Sn3S5Se, sheet
functional: DFT-PBE
lattice parameter along the a axis: 3.726 Å
cell parameter along the b axis: 19.32 Å
average nearest-neighbour interatomic distance: 2.607 Å
thickness between the outermost atoms: 3.139 Å

CdVGeO5 (space group C2/c)
functional: PBE+U
lattice parameter along the a axis: 6.711 Å
cell parameter along the b axis: 8.912 Å
unit cell dimension c: 7.161 Å
lattice parameter β (conventional cell): 113.8 degrees

trigonal B2NP (space group P-3m1)
functional: DFT (r2SCAN)
lattice parameter along the a axis: 2.633 Å
unit cell dimension c: 5.159 Å
calculated density: 3.569 g/cc
average nearest-neighbour interatomic distance: 1.925 Å

W2S3Se (space group P3m1), +3% uniaxial strain along [11-20]
functional: PBE+D3(BJ)
lattice parameter along the a axis: 3.193 Å
unit cell dimension c: 12.24 Å
calculated density: 8.194 g/cc
average nearest-neighbour interatomic distance: 2.422 Å
shortest bond length from S to its first coordination sphere: 2.399 Å
longest S–X distance (X = first-shell neighbor): 2.431 Å

rhombohedral Ni4FeRu3 (space group R-3m), at 7.5 GPa
functional: DFT-PBE
lattice parameter along the a axis: 5.125 Å
unit cell dimension c: 12.53 Å
calculated density: 10.38 g/cc
average nearest-neighbour interatomic distance: 2.558 Å
shortest bond length from Ru to its first coordination sphere: 2.558 Å
longest Ru–X distance (X = first-shell neighbor): 2.562 Å

InAlN2 (space group P3m1), +0.75% uniaxial strain along [1-100]
functional: DFT-PBEsol
lattice parameter along the a axis: 3.321 Å
unit cell dimension c: 5.434 Å
calculated density: 5.462 g/cc
average nearest-neighbour interatomic distance: 1.953 Å
shortest bond length from Al to its first coordination sphere: 1.868 Å
longest Al–X distance (X = first-shell neighbor): 1.993 Å

hexagonal titanium diboride
functional: DFT-PBEsol
lattice parameter along the a axis: 3.019 Å
unit cell dimension c: 3.186 Å
calculated density: 4.588 g/cc
average nearest-neighbour interatomic distance: 1.949 Å
shortest bond length from Ti to its first coordination sphere: 2.361 Å
longest Ti–X distance (X = first-shell neighbor): 2.361 Å
measured: a = 3.032, c = 3.222 Å (hexagonal), density 4.53 g/cm³ (AlB2 type (C32), X-ray density)

tetragonal Pt5InP (space group P4/mmm), ε_biax = -0.75% in the (001) plane
functional: DFT-PBEsol
lattice parameter along the a axis: 3.921 Å
unit cell dimension c: 7.027 Å
calculated density: 17.23 g/cc
average nearest-neighbour interatomic distance: 2.523 Å
shortest bond length from In to its first coordination sphere: 2.772 Å
longest In–X distance (X = first-shell neighbor): 2.865 Å
measured: unstrained Pt5InP (tetragonal, P4/mmm): a = 3.93, c = 6.95 Å

orthorhombic Fe9Ni3O16 (space group Pmm2)
functional: PBE+U
lattice parameter along the a axis: 6.061 Å
cell parameter along the b axis: 6.092 Å
unit cell dimension c: 8.445 Å

tetragonal YInAlN3 (space group I4mm), at 5 GPa
functional: DFT-PBEsol
lattice parameter along the a axis: 3.265 Å
unit cell dimension c: 13.20 Å
calculated density: 6.436 g/cc
average nearest-neighbour interatomic distance: 2.081 Å
shortest bond length from In to its first coordination sphere: 2.116 Å
longest In–X distance (X = first-shell neighbor): 2.433 Å

orthorhombic Ti2SiGe (space group Pmmm), ε_biax = +1.5% in the (001) plane
functional: DFT-PBEsol
lattice parameter along the a axis: 3.685 Å
cell parameter along the b axis: 3.828 Å
unit cell dimension c: 4.262 Å
calculated density: 5.426 g/cc
average nearest-neighbour interatomic distance: 2.657 Å
shortest bond length from Si to its first coordination sphere: 2.657 Å

LaYAl2O6 (space group P-3m1)
functional: DFT-PBE
lattice parameter along the a axis: 3.608 Å
unit cell dimension c: 11.41 Å
calculated density: 4.876 g/cc
average nearest-neighbour interatomic distance: 1.959 Å

rhombohedral KLiTa2O6 (space group R3), at 3 GPa
functional: DFT-PBE
lattice parameter along the a axis: 5.530 Å
unit cell dimension c: 13.91 Å
calculated density: 6.814 g/cc
average nearest-neighbour interatomic distance: 2.011 Å
shortest bond length from O to its first coordination sphere: 1.915 Å
volume change: -4.133 %

orthorhombic WFeCo2P2 (space group Pmc21), ε_biax = -1.5% in the (001) plane
functional: DFT-PBE
lattice parameter along the a axis: 3.544 Å
cell parameter along the b axis: 6.563 Å
unit cell dimension c: 5.925 Å
calculated density: 10.11 g/cc
average nearest-neighbour interatomic distance: 2.230 Å
shortest bond length from Co to its first coordination sphere: 2.128 Å

orthorhombic HfMoTiN3 (space group Imm2), ε_biax = +1% in the (001) plane
functional: DFT-PBE
lattice parameter along the a axis: 3.112 Å
cell parameter along the b axis: 4.414 Å
unit cell dimension c: 9.321 Å
calculated density: 9.451 g/cc
average nearest-neighbour interatomic distance: 2.163 Å
shortest bond length from Mo to its first coordination sphere: 2.172 Å

WSeTe (space group P-6m2)
functional: PBE+D3(BJ)
lattice parameter along the a axis: 3.385 Å
unit cell dimension c: 13.28 Å
calculated density: 9.839 g/cc
average nearest-neighbour interatomic distance: 2.631 Å
shortest bond length from Se to its first coordination sphere: 2.555 Å
longest Se–X distance (X = first-shell neighbor): 2.555 Å

TiTaN2 (space group P3m1), +0.8% biaxial strain in the (0001) plane
functional: DFT (r2SCAN)
lattice parameter along the a axis: 3.211 Å
unit cell dimension c: 5.677 Å
calculated density: 8.416 g/cc
average nearest-neighbour interatomic distance: 1.977 Å
shortest bond length from Ta to its first coordination sphere: 2.017 Å
longest Ta–X distance (X = first-shell neighbor): 2.114 Å

rhombohedral ZnIn2SiO6 (space group R-3), ε_biax = +1% in the (0001) plane
functional: DFT-PBE
lattice parameter along the a axis: 5.388 Å
unit cell dimension c: 13.11 Å
calculated density: 6.334 g/cc
average nearest-neighbour interatomic distance: 1.922 Å
shortest bond length from In to its first coordination sphere: 2.121 Å
longest In–X distance (X = first-shell neighbor): 2.121 Å

orthorhombic Cd2Sn2S3Te (space group Pmmm), at 2 GPa
functional: DFT-PBE
lattice parameter along the a axis: 4.041 Å
cell parameter along the b axis: 5.876 Å
unit cell dimension c: 8.083 Å
calculated density: 5.936 g/cc
average nearest-neighbour interatomic distance: 2.821 Å
shortest bond length from Te to its first coordination sphere: 2.938 Å

trigonal GaAlAs2 (space group P3m1), at 0.5 GPa
functional: DFT-PBE
lattice parameter along the a axis: 4.038 Å
unit cell dimension c: 13.29 Å
calculated density: 4.364 g/cc
average nearest-neighbour interatomic distance: 2.476 Å
shortest bond length from Al to its first coordination sphere: 2.472 Å
longest Al–X distance (X = first-shell neighbor): 2.485 Å

monoclinic Sn3GeSi8 (space group Cm), under uniaxial strain of +1% in the [010] direction
functional: DFT-PBEsol
lattice parameter along the a axis: 14.97 Å
cell parameter along the b axis: 4.071 Å
unit cell dimension c: 9.656 Å
calculated density: 3.836 g/cc
average nearest-neighbour interatomic distance: 2.423 Å
shortest bond length from Sn to its first coordination sphere: 2.545 Å

YbH2 (space group Pnma), +1% uniaxial strain along [100]
functional: DFT-PBEsol
remark: doubtful
lattice parameter along the a axis: 5.683 Å
cell parameter along the b axis: 3.470 Å
measured: YbH2 (Pnma): a = 5.875, b = 3.565, c = 6.781 Å (diffraction, on the paper's own axes)

Hf3ZrSe4Te4, sheet
functional: DFT-PBE
lattice parameter along the a axis: 7.739 Å
average nearest-neighbour interatomic distance: 2.755 Å
thickness between the outermost atoms: 3.354 Å

rhombohedral Si2CGe (space group R3m), ε_biax = -1% in the (0001) plane
functional: DFT-PBE
lattice parameter along the a axis: 3.424 Å
unit cell dimension c: 17.99 Å
calculated density: 3.842 g/cc
average nearest-neighbour interatomic distance: 2.041 Å
shortest bond length from C to its first coordination sphere: 1.913 Å
longest C–X distance (X = first-shell neighbor): 2.048 Å

orthorhombic Mg3ZnO4 (space group Pmmm)
functional: DFT-PBE
lattice parameter along the a axis: 3.024 Å
cell parameter along the b axis: 4.268 Å
unit cell dimension c: 6.038 Å
calculated density: 4.311 g/cc
average nearest-neighbour interatomic distance: 2.124 Å
shortest Zn nearest-neighbor distance: 2.134 Å

monoclinic CoNiCuAl3 (space group Pm), ε_biax = -0.75% in the (010) plane
functional: DFT-PBEsol
lattice parameter along the a axis: 6.438 Å
cell parameter along the b axis: 2.896 Å
unit cell dimension c: 8.105 Å
calculated density: 6.101 g/cc
average nearest-neighbour interatomic distance: 2.466 Å
shortest bond length from Al to its first coordination sphere: 2.443 Å

cubic Co3O4 (tricobalt tetraoxide) (space group Fd-3m), ε_biax = +0.8% in the (111) plane
functional: DFT-PBEsol
lattice parameter along the a axis: 7.994 Å
calculated density: 6.264 g/cc
average nearest-neighbour interatomic distance: 1.902 Å
shortest bond length from O to its first coordination sphere: 1.898 Å
longest O–X distance (X = first-shell neighbor): 1.909 Å
out-of-plane strain ε⊥ for the (111) orientation: -0.806 %
measured: unstrained Co3O4 (H1_1 (spinel type), Fd-3m): a = 8.09 Å (diffraction); unstrained Co3O4 (cubic, Fd-3m): density 6.11 g/cm³ (298 K)

tetragonal Sn5MgO6 (space group P4mm), at 4 GPa
functional: r²SCAN+D3(BJ)
lattice parameter along the a axis: 3.784 Å
unit cell dimension c: 13.12 Å
calculated density: 6.311 g/cc
average nearest-neighbour interatomic distance: 2.137 Å
shortest bond length from Mg to its first coordination sphere: 1.945 Å
longest Mg–X distance (X = first-shell neighbor): 1.945 Å

hexagonal HfTaAl3C4 (space group P-6m2), under uniaxial strain of -1.6% in the [1-100] direction
functional: DFT-PBEsol
lattice parameter along the a axis: 3.257 Å
unit cell dimension c: 21.75 Å
calculated density: 8.031 g/cc
average nearest-neighbour interatomic distance: 2.055 Å
shortest bond length from Ta to its first coordination sphere: 2.212 Å
longest Ta–X distance (X = first-shell neighbor): 2.415 Å

monoclinic MgGeTe3 (space group Pm), ε_biax = +2.4% in the (001) plane
functional: rev-vdW-DF2
lattice parameter along the a axis: 10.24 Å
cell parameter along the b axis: 4.431 Å
unit cell dimension c: 13.61 Å
calculated density: 5.161 g/cc
average nearest-neighbour interatomic distance: 2.829 Å
shortest bond length from Te to its first coordination sphere: 2.786 Å

orthorhombic Er3Mn4As4 (space group Pmmm)
functional: DFT-PBE
lattice parameter along the a axis: 3.722 Å
cell parameter along the b axis: 4.088 Å
unit cell dimension c: 12.96 Å

orthorhombic SrCaZr2O6 (space group Cmmm)
functional: DFT (r2SCAN)
lattice parameter along the a axis: 8.049 Å
cell parameter along the b axis: 8.118 Å
unit cell dimension c: 4.160 Å
calculated density: 4.963 g/cc
average nearest-neighbour interatomic distance: 2.179 Å